{"compound": "Sr2HfZrO6", "space_group": "I4/m", "method": "GGA-PBE", "remark": "without LO-TO splitting", "highest zone-center phonon [cm⁻¹]": 794}
{"compound": "Al2PAs", "space_group": "R3m", "method": "SevenNet-0+D3(BJ) (machine-learned potential)", "bulk modulus [GPa]": 87}
{"compound": "CuPt-ordered GaAlAs2", "method": "GFN1-xTB (tight binding)", "shear modulus (Hill average) [GPa]": 28.98, "Young's modulus (Hill average) [GPa]": 75.11, "Poisson's ratio (Hill average)": 0.296, "Vickers hardness (empirical estimate) [GPa]": 4.375, "longitudinal speed of sound in a polycrystal [km/s]": 4.722, "transverse speed of sound in a polycrystal [km/s]": 2.542}
{"compound": "rhombohedral perovskite potassium niobium oxide", "method": "PET-MAD-S 1.6+D3(BJ) (machine-learned potential)", "volume [Å³ per atom]": 12.9, "experimental value": "KNbO3 (P4mm): volume 12.98 Å³/atom (diffraction)"}
{"compound": "ScAl3C3", "space_group": "P63/mmc", "system": "+0.5% uniaxial strain along [0001]", "method": "CHGNet 0.3.0 (machine-learned potential)", "volume [Å³ per atom]": 11.8, "experimental value": "unstrained ScAl3C3 (P63/mmc): volume 11.68 Å³/atom (diffraction)"}
{"compound": "Sn2Re2SeTe7", "space_group": "P3m1", "method": "HSEsol", "remark": "doubtful", "largest spin moment on one atom [μB]": 0.488}
{"compound": "cubic SrSnO3", "space_group": "Pm-3m", "method": "PBE0", "calculated band gap [eV]": 3.86, "experimental value": "SrSnO3 (perovskite, Pnma): optical gap 4.06 eV"}
{"compound": "CuAgTa2O6", "space_group": "R32", "method": "GGA-PBEsol", "formation energy [eV per atom]": -2.05}
{"compound": "rock-salt zirconium mononitride", "system": "+4.5% biaxial strain parallel to (110)", "method": "vdW-DF", "density of states within about 0.2 eV of the Fermi level [states/eV per atom]": 0.359, "mean Fermi velocity [10⁵ m/s]": 9.288, "energy relative to the unstrained cell [meV/atom]": 64.45, "mean in-plane stress, positive in tension [GPa]": 17.31}
{"compound": "cubic molybdenum monocarbide", "space_group": "Fm-3m", "system": "with the lattice vectors of NbC", "method": "PET-OMat-S (machine-learned potential)", "remark": "without LO-TO splitting", "highest zone-center phonon [cm⁻¹]": 228}
{"compound": "diindium pentatelluride (In2Te5)", "space_group": "I4/m", "method": "LDA", "volume [Å³ per atom]": 32.8, "experimental value": "In2Te5 (C2/c): volume 35.19 Å³/atom (diffraction)"}
{"compound": "3C-carborundum", "system": "uniaxial strain ∥ [110]: +3.6%", "method": "r²SCAN", "density [g/cm³]": 3.144, "mean distance to the nearest neighbour [Å]": 1.887, "shortest distance from Si to its first shell of neighbours [Å]": 1.887, "longest distance from Si to its first shell of neighbours [Å]": 1.917, "mean transverse strain [%]": -0.515, "experimental value": "unstrained SiC (β (3C), F-43m): density 3.21 g/cm³ (293 K)"}
{"compound": "Cd4HgSe5", "space_group": "Cm", "method": "vdW-DF-C09", "calculated band gap [eV]": 0.30}
{"compound": "SrCdH4", "space_group": "Cmc21", "system": "under 2 GPa", "method": "r²SCAN+D3(BJ)", "volume [Å³ per atom]": 12.2}
{"compound": "RbLiS", "space_group": "P63/mmc", "method": "GGA-PBEsol", "density [g/cm³]": 2.805, "mean distance to the nearest neighbour [Å]": 2.763, "lattice constant a [Å]": 4.226, "lattice constant c [Å]": 9.525, "mean distance from the Rb site to its 12 nearest neighbours [Å]": 3.409}
{"compound": "lithium indate (LiInO2)", "space_group": "P4/nmm", "system": "+1.5% biaxial strain parallel to (001)", "method": "LDA", "volume [Å³ per atom]": 11.4}
{"compound": "AgAuCrO3", "space_group": "C2/c", "method": "PBE+U", "volume [Å³ per atom]": 13.3}
{"compound": "FeNi3S8", "space_group": "R-3", "method": "MACE-MPA-0 (machine-learned potential)", "volume [Å³ per atom]": 14.2}
{"compound": "PtRuGeSi", "space_group": "Pm", "system": "on the lattice of PtNiGeSi", "method": "GGA-PBE", "density of states within about 0.2 eV of the Fermi level [states/eV per atom]": 0.574}
{"compound": "cubic Laves phase ZrMo2", "system": "(001) in-plane biaxial strain of +1.6%, no out-of-plane cell relaxation", "method": "GGA-PBEsol", "density of states within about 0.2 eV of the Fermi level [states/eV per atom]": 0.564, "energy relative to the unstrained cell [meV/atom]": 12.31, "mean in-plane stress, positive in tension [GPa]": 6.599}
{"compound": "Fe3Pd4Ni2Si3", "space_group": "P-3m1", "method": "MACE-MPA-0 (machine-learned potential)", "remark": "without LO-TO splitting", "highest zone-center phonon [cm⁻¹]": 322}
{"compound": "tsumoite (bismuth monotelluride)", "system": "+3% [0001]/[1-100] shear strain", "method": "PBE+D3(BJ)", "calculated band gap [eV]": 0.00}
{"compound": "InGaAlSb3", "space_group": "Imm2", "method": "r²SCAN", "remark": "doubtful: it includes the strain energy of another functional's geometry", "formation energy [eV per atom]": -0.23}
{"compound": "KLaTi2O6", "space_group": "P4/mmm", "method": "PET-MAD-S 1.6 (machine-learned potential)", "volume [Å³ per atom]": 11.9}
{"compound": "Ga3Al3P5As", "space_group": "P3m1", "system": "-0.5% biaxial strain parallel to (0001)", "method": "GFN1-xTB (tight binding)", "energy relative to the unstrained cell [meV/atom]": 0.483, "mean in-plane stress, positive in tension [GPa]": -0.744}
{"compound": "sulphur (S)", "space_group": "P3121", "method": "LDA", "volume [Å³ per atom]": 21.3, "experimental value": "S (Fddd): volume 25.78 Å³/atom (diffraction)"}
{"compound": "K5AgSe3", "space_group": "P-62m", "system": "(0001) in-plane biaxial strain of +1.5%, no out-of-plane cell relaxation", "method": "GGA-PBEsol", "remark": "doubtful", "mean electronic relative permittivity": 4.338, "long-wavelength refractive index (mean over directions)": 2.083}
{"compound": "TaNbCo4", "space_group": "P-6m2", "method": "SevenNet-0 (machine-learned potential)", "shear modulus (Hill average) [GPa]": 50.99, "Young's modulus (Hill average) [GPa]": 141.9, "elastic constant C11 [GPa]": 302.3, "elastic constant C12 [GPa]": 185.8, "elastic constant C13 [GPa]": 169.8, "elastic constant C33 [GPa]": 302.0}
{"compound": "LiCu3O8", "space_group": "Amm2", "method": "GGA-PBEsol", "formation energy [eV per atom]": -0.40}
{"compound": "PbAs2S4", "space_group": "Pnma", "method": "PET-MAD-S 1.6 (machine-learned potential)", "volume [Å³ per atom]": 23.9, "experimental value": "volume 23.16 Å³/atom (diffraction)"}
{"compound": "LaAg2", "space_group": "P6/mmm", "method": "CHGNet 0.3.0 (machine-learned potential)", "remark": "without LO-TO splitting", "highest zone-center phonon [cm⁻¹]": 124}
{"compound": "platinum dibismuthide (PtBi2)", "space_group": "P-3m1", "system": "relaxed from P-3m1", "method": "rSCAN", "calculated band gap [eV]": 0.00, "experimental value": "PtBi2 (phase not stated): band gap 0 eV (a metal, no gap)"}